ordered Ge0.625Si0.375 [P3m1] (pressure: 4 GPa) was studied in GGA-PBE, where its minimum optical phonon frequency ω_min at the Γ point (imaginary modes negative) equals 49.13 cm⁻¹.

Within GGA-PBEsol, WC-type NbN [P-6m2] is found to have a DOS within ~0.2 eV of E_F of 0.118 states/eV per atom, a modulus of rigidity (Hill average) of 228.3 GPa, a Hill-averaged Young's modulus of 559.2 GPa, a C11 of 604.1 GPa, a C12 of 222.6 GPa and a C13 of 148.4 GPa. As measured, NbN (hexagonal epsilon, P63/mmc) has a shear modulus of 201 GPa (ceramic, 300 K, ultrasonic measurements). As measured, NbN (ε, hexagonal, P63/mmc) has a Young's modulus of 480 GPa.

Within LDA, MgSiP2 [Pna21] is found to have a harmonic average of the effective mass of holes over crystal directions of 0.436 m_e.

Within PBE+D3(BJ), In1 Sb1 Se1 Te2 [R3m] is found to have a mean atomic volume of 29.1 Å^3/atom.

Ca3SbPO8 [R3m] was studied in MACE-MPA-0 (machine-learned potential), where its mean atomic volume equals 13.6 Å^3/atom.

NiAs-type CrAs [P63/mmc] was studied in GGA-PBEsol, where its lattice parameter a equals 3.579 Å, its length of lattice vector c equals 5.519 Å, its theoretical density equals 6.883 g cm⁻³ and its mean nearest-neighbour distance equals 2.485 Å. When CrAs (B31 (MnP type), Pnma) is measured, the density is 6.81 g/cm³.

Sn2Si4C3Ge3 [Cm] was studied in r²SCAN, where its lattice parameter a equals 19.10 Å, its cell parameter along the b axis equals 3.569 Å, its length of lattice vector c equals 6.021 Å, its theoretical density equals 4.885 g cm⁻³, its mean nearest-neighbour distance equals 2.087 Å and its β (conventional cell) equals 91.20 deg.

Be5 Hg1 Te6 [Cm] was studied in GGA-PBEsol, where its harmonic average of the effective mass of holes over crystal directions equals 0.277 m_e, its modulus of rigidity (Hill average) equals 33.35 GPa, its Hill-averaged Young's modulus equals 83.60 GPa, its Poisson's ratio from the Hill-averaged bulk and shear moduli equals 0.254 and its aggregate compressional wave velocity V_P equals 4.149 km s⁻¹.

Bi2 K3 O9 V1 [P4/mmm] was studied in PET-OMat-S (machine-learned potential), where its compression modulus equals 73 GPa.

ordered Al1.5Ga0.5O3 [R-3] ((0001) biaxial strain, ε = +2%) was studied in PET-MAD-S 1.6 (machine-learned potential), where its E_strain equals 11.54 meV/atom and its average of the two in-plane principal stresses (tension taken as positive) equals 10.21 GPa.

Li2Si2O5 [Ccc2] (+3% biaxial strain in the (001) plane, other dimensions held) was studied in GGA-PBEsol, where its mean nearest-neighbour distance equals 1.707 Å, its shortest Si–X distance (X in the first shell) equals 1.605 Å and its maximum distance from Si to its first-shell neighbors equals 1.671 Å.

half-Heusler LuPtSb was studied in GGA-PBEsol, where its minimum optical phonon frequency ω_min at the Γ point (imaginary modes negative) equals 139.7 cm⁻¹.

Al1 Nb1 [Cmmm] was studied in r²SCAN (remark: without LO-TO splitting), where its highest phonon wavenumber at q = 0 (without LO–TO splitting) equals 321 cm⁻¹.

ordered Ga1.5Al0.5O3 [Cm] was studied in r²SCAN (remark: doubtful: it includes the strain energy of another functional's geometry), where its formation energy per atom equals -2.41 eV/atom.

Within revTPSS, Al3 As2 P1 [P3m1] ((11-20) biaxial strain, ε = +1.5%) (remark: doubtful) is found to have an electron effective mass m* of 0.32 m_e.

AgPb [Pm-3m] was studied in GGA-PBE, where its mean atomic volume equals 24.5 Å^3/atom.

TaVSe5 [I4mm] (at 2 GPa) was studied in CHGNet 0.3.0 (machine-learned potential), where its mean atomic volume equals 36.4 Å^3/atom.

Within PW91, ordered In0.5Ga0.5N [P3m1] is found to have an electron effective mass m* of 0.06 m_e.

Within r²SCAN, Bi2 S3 [R-3] is found to have a calculated bandgap energy of 1.25 eV. Measurements on Bi2 S3 (Pnma) find a band gap of 1.33 eV.

Within GGA-PBEsol, Ag4 Nb1 Sc2 Zr1 [Pmm2] is found to have a mean atomic volume of 18.4 Å^3/atom.

Within GGA-PBE, F1 H1 Sn2 [P-4m2] (pressure: 6 GPa) is found to have a lattice parameter a of 3.165 Å, a length of lattice vector c of 6.806 Å, a theoretical density of 6.269 g cm⁻³, a mean nearest-neighbour distance of 2.252 Å and an average distance from the Sn site to its 4 nearest neighbors of 2.328 Å.

Within MACE-MPA-0 (machine-learned potential), Fe5CoPtNi [P4/mmm] (-1.6% uniaxial strain along [010]) is found to have an E_strain of 0.850 meV/atom and a uniaxial stress σ (positive in tension) of -1.340 GPa.

Within HSE, ordered Sc0.5Ga0.5N [P4/mmm] is found to have a calculated direct band gap of 1.375 eV.

Within LDA+SOC, Ge1 Ir1 Pt1 Si1 [Pmn21] (+2% [010] uniaxial strain) is found to have a DOS within ~0.2 eV of E_F of 0.197 states/eV per atom.

N8 V7 W1 [P-3m1] was studied in GGA-PBE, where its DOS within ~0.4 eV of E_F equals 0.415 states/eV per atom.

Within GGA-PBE, Nb1 P1 [I41md] ((001) biaxial strain, ε = -2%) is found to have a lattice parameter a of 3.276 Å, a length of lattice vector c of 11.67 Å, a theoretical density of 6.572 g cm⁻³, a mean nearest-neighbour distance of 2.518 Å, a shortest P–X distance (X in the first shell) of 2.518 Å and a maximum distance from P to its first-shell neighbors of 2.531 Å. Measurements on unstrained Nb1 P1 (tetragonal, I41md) find a density of 6.5 g/cm³ (298 K). Measurements on unstrained Nb1 P1 (β, NbAs type, I41md) find a = 3.334, c = 11.378 Å.

Within PET-OMat-S (machine-learned potential), Ba1 Mo2 O6 Sr1 [P4/mmm] is found to have a C44 of 61.07 GPa.

Within GGA-PBEsol, Cl12 Cs4 Hf1 Ti1 [R-3m] (pressure: 4 GPa) is found to have a calculated bandgap energy of 2.29 eV.

Within GGA-PBEsol, Ca2 Ge1 O4 [P-3m1] is found to have a calculated direct band gap of 3.623 eV.

B2 CoFe (-3.6% equibiaxial strain in (001), other strain components zero) was studied in PET-OMat-S (machine-learned potential), where its minimum optical phonon frequency ω_min at the Γ point (imaginary modes negative) equals 269.9 cm⁻¹.

K1 La1 Mg1 N2 [P-4m2] (pressure: 3 GPa) was studied in GGA-PBE, where its mean atomic volume equals 22.6 Å^3/atom.

Within GGA-PBE, Al1 Ga1 N5 Sc3 [R3m] is found to have a compression modulus of 208 GPa.